Calculated properties

| compound | space group | method | remark | energy of formation [eV/atom] | expt. |
|---|---|---|---|---|---|
| tetragonal WSO₆ | P42₁2, No. 90 | DFT-PBE | doubtful: it includes the strain energy of another functional's geometry | -1.12 | - |
| monoclinic HfZr₃C₂N₂ | Cm, No. 8 | DFT-PBE | - | -1.40 | - |
| rhombohedral MoSn₃S₈ | R3̄m, No. 166 | DFT-r2SCAN | - | -0.46 | - |
| monoclinic Li₂As₃ | C2/m, No. 12 | SevenNet-l3i5 (machine-learned potential) | - | -0.33 | - |
| trigonal SnGeSi₂O₈ | P3, No. 143 | revTPSS | doubtful: it includes the strain energy of another functional's geometry | -2.10 | - |
| NaBiTe2 | R-3m | PW91 | - | -0.58 | - |
| GaTe | P63mc | PBE+D3(BJ) | - | -0.31 | GaTe (C2/m): formation enthalpy = -78.8 kJ/mol (298 K, calorimetry) |
| HfAl | P4/mmm | DFT-PBE | - | -0.35 | HfAl (Cmcm): formation enthalpy = -79.79 kJ/mol (direct synthesis calorimetry) |
| trigonal Cd₅MgS₂Se₄ | P3m1, No. 156 | r2SCAN+D3(BJ) | doubtful: it includes the strain energy of another functional's geometry | -0.87 | - |
| tetragonal NaLaHf₂O₆ | P4/mmm, No. 123 | DFT-r2SCAN | doubtful: it includes the strain energy of another functional's geometry | -3.48 | - |
| PtB2CrO6 | R-3 | PBE+U | - | -2.09 | - |
| monoclinic Au₃Ag₂In₂Sb₃ | C2/m, No. 12 | DFT-PBEsol | - | 0.03 | - |